Simulation summary

* AgGaP2Se2S4 (P1, #1): rVV10 bulk modulus B0 32 GPa
* Cd8S7O (P3m1, #156): vdW-DF3-opt2 harmonic average of the effective mass of holes over crystal directions 0.242 m_0
* LiZr3 (Cmcm): GAM computed VBM–CBM gap 0.00 eV
* Sr2PdPtPb6 (Amm2, #38): DFT-HSE06 ΔHf -0.47 eV atom⁻¹
* α-AlAsO4, (0001)-plane biaxial strain: +1.5%: DFT-r2SCAN computed lowest direct bandgap 5.039 eV
* Mo, ε_[110] = +1%, uniaxial: DFT-PBEsol mean atomic volume 15.4 Å3/atom; vs experiment: unstrained Mo (Im-3m): volume = 15.59 Å³/atom (diffraction)
* Ta3WCo2 (Fmm2, #42): DFT-r2SCAN (remark: without LO-TO splitting) highest phonon wavenumber at q = 0 (without LO–TO splitting) 353 cm^-1
* BiTeS2 (C2): PET-OMat-S+D3(BJ) (machine-learned potential) ΔHf -0.21 eV atom⁻¹
* MnCo (Pm-3m, #221): DFT-HSE06 magnetization M 2.88 Bohr magnetons per atom
* BeCdSi2P4 (I-4): DFT-HSE06 (remark: doubtful) average electron effective mass 0.33 m_0
* Al5PAs2Sb2 (Imm2): DFT-PBEsol aggregate compressional wave velocity VP 5.486 km s⁻¹, vt (polycrystal) 3.074 km s⁻¹, ΘD (elastic) 350.1 K
* ScPdAuZn (F-43m, #216): DFT-HSE06 elastic stiffness coefficient c44 48.01 GPa, Poisson's ratio (Hill) 0.387
* In3GaTe2Se2 (Cm): PET-OMat-S+D3(BJ) (machine-learned potential) GH 12.80 GPa, modulus of elasticity (Hill average) 32.61 GPa, Poisson's ratio (Hill) 0.274
* ordered Ga0.5Al0.5N (P3m1, #156): DFT-r2SCAN total-energy difference E − E_P-4m2 -7.58 meV atom⁻¹
* RbMnSe2 (I-4m2, #119): DFT-r2SCAN unit-cell edge length a 3.971 Å, c-axis lattice parameter 14.41 Å, ρ 4.358 g/cc, average nearest-neighbor distance ⟨dNN⟩ 2.728 Å; vs experiment: a = 4.266, c = 14.033 Å (diffraction)
* Ba2Pt3 (P-3m1, #164): DFT-r2SCAN mean atomic volume 34.5 Å3/atom
* BaLaTe2 (R-3m, #166), (0001) plane strained biaxially by +2%, remaining dimensions unchanged: r2SCAN+D3(BJ) computed VBM–CBM gap 0.00 eV
* SnPtS4 (P2/m, #10): DFT-PBEsol ΔHf -0.23 eV atom⁻¹
* IrPS (Pmn21): DFT-PBEsol lowest zone-centre optic mode frequency (negative when imaginary) 130.8 cm^-1, one-third of the trace of the high-frequency dielectric tensor 14.49, mean κ_lat (T = 300 K) 62.24 W/mK, average κL at 300 K (isotopically pure) 63.70 W/mK, mean long-wavelength refractive index 3.807
* SrRuRhAs2 (I-4m2, #119): vdW-DF2 density of states N(E) averaged over approximately EF ± 0.2 eV 0.410 states/eV per atom
* Sc4In3N7 (R3m): HISS computed VBM–CBM gap 2.43 eV
* ordered KMgAs0.5P0.5 (P2_1/m, #11), 2/2 SL: DFT (LDA) mean atomic volume 24.5 Å3/atom
* KCaP (P-62m, #189): optB88-vdW ΔHf -0.68 eV atom⁻¹
* LaZnAsO (R-3m, #166): MACE-MPA-0 (machine-learned potential) mean atomic volume 19.6 Å3/atom
* MgNb2B6 (P6/mmm, #191): DFT-HSE06 lowest zone-centre optic mode frequency (negative when imaginary) 247.8 cm^-1
* Ba3NF3 (Pm-3m): vdW-DF3-opt2 mean atomic volume 24.0 Å3/atom
* LaSc2Ni (P4/mmm, #123): BEEF-vdW (remark: without LO-TO splitting) highest phonon wavenumber at q = 0 (without LO–TO splitting) 227 cm^-1
* ZrVRu2 (Fm-3m, #225): DFT-r2SCAN ρ 9.348 g/cc, average nearest-neighbor distance ⟨dNN⟩ 2.708 Å, unit-cell edge length a 6.254 Å, mean distance between the vanadium site and the 8 closest atoms 2.708 Å
* Sr2LaFeO6 (Fm-3m, #225): vdW-DF-cx (remark: not the ground state) magnetization M 0.30 Bohr magnetons per atom
* La2TeH4 (R-3m): optB86b-vdW+SOC (remark: doubtful) average electron effective mass 0.77 m_0
* PdAuZn (Cm, #8), (001)-plane biaxial strain: -2.25%: DFT-PBEsol density of states N(E) averaged over approximately EF ± 0.2 eV 0.234 states/eV per atom, strain energy per atom 11.08 meV atom⁻¹, half-trace of the in-plane stress tensor (compression negative) -5.318 GPa
* As3SbSe2Te4 (R3m, #160): r2SCAN+D3(BJ) lowest zone-centre optic mode frequency (negative when imaginary) -55.91 cm^-1